Within r2SCANh, H4Mg2Pd [I-42m] is found to have a V/N of 11 Å^3/atom.
Within HSEsol, AgBiSe3Sn [P3m1] is found to have a V/N of 25 Å^3/atom.
Within HSE06+D3, Cl2I4RuTc [C2/m] is found to have a V/N of 29 Å^3/atom.
Ruddlesden-Popper Cr2O7Sr3 was studied in DFT-r2SCAN, where its V/N equals 12 Å^3/atom.
Within DFT-PBE, BiO4Pd2 [I41/a] is found to have a V/N of 13 Å^3/atom.
Within DFT-r2SCAN, EuGe2Mg2 [P4/mmm] is found to have a V/N of 22 Å^3/atom.
Within r2SCAN+rVV10, Br4Tl2Zn [P21] is found to have a V/N of 32 Å^3/atom.
Within r2SCAN+rVV10, ThMn2AsN [Cmcm] is found to have a V/N of 18 Å^3/atom.
CsLuBiF7 [Cmcm] was studied in DFT-r2SCAN, where its V/N equals 18 Å^3/atom.
Within DFT-r2SCAN, Fe5CoP3 [Amm2] is found to have a V/N of 11 Å^3/atom.
MgBe4B3 [P4/mmm] was studied in DFT-r2SCAN, where its V/N equals 9 Å^3/atom.
Within r2SCAN+D4, AlBiBr6 [C2/m] is found to have a V/N of 35 Å^3/atom. In experiments on AlBiBr6 (P-1), the volume is 33.22 Å³/atom (diffraction).
Within r2SCAN+U, Fe3Mg7O10 [P-1] is found to have a V/N of 10 Å^3/atom.
H6MgMnNa [F-43m] was studied in DFT-r2SCAN, where its V/N equals 9 Å^3/atom.
Within DFT-r2SCAN, BLiRu [P-421m] is found to have a V/N of 13 Å^3/atom.
Within r2SCAN+U+rVV10, MnMo2O4 [I41/amd] is found to have a V/N of 12 Å^3/atom.
Within DFT-r2SCAN, Sc4NiSb4 [Immm] is found to have a V/N of 23 Å^3/atom.
Within DFT-r2SCAN, Li47N11Te7 [Cm] is found to have a V/N of 13 Å^3/atom.
Within DFT-r2SCAN, Al5B20Sc2Y3 [C2/m] is found to have a V/N of 10 Å^3/atom.
CrI6Mo [Fdd2] was studied in DFT-PBE, where its V/N equals 38 Å^3/atom.
Within DFT-PBE, FOSb [C2221] is found to have a V/N of 18 Å^3/atom. In experiments on FOSb (Pnma), the volume is 16.62 Å³/atom (diffraction).
Within r2SCAN+rVV10, RbNaCu2O4 [Pmmn] is found to have a V/N of 15 Å^3/atom.
Within DFT-r2SCAN, AlBaSn [P3m1] is found to have a V/N of 33 Å^3/atom.
Cu2GeSe3 [C2] was studied in DFT-PBE, where its V/N equals 23 Å^3/atom. As measured, Cu2GeSe3 (Cc) has a volume of 21.48 Å³/atom (293 K, diffraction).
BBeBrO2 [P21] was studied in r2SCAN+rVV10, where its V/N equals 16 Å^3/atom.
LiPSr [P63/mmc] was studied in DFT-PBE, where its V/N equals 22 Å^3/atom.
Within DFT-HSE06, MnPd2F6 [R3] is found to have a V/N of 15 Å^3/atom.
Ag2Cl6Pd [Fm-3m] was studied in HSEsol, where its V/N equals 22 Å^3/atom.
Al2La3Sm [Pmc21] was studied in DFT-PBEsol, where its V/N equals 28 Å^3/atom.
BiF6Li [R-3] was studied in DFT-PBE, where its V/N equals 15 Å^3/atom. When it is measured, the volume is 13.55 Å³/atom (diffraction).
Within DFT-r2SCAN, Na2MnAlH6 [Fm-3m] is found to have a V/N of 10 Å^3/atom.
Within r2SCAN+U, Co2F10Mn3 [C2] is found to have a V/N of 12 Å^3/atom.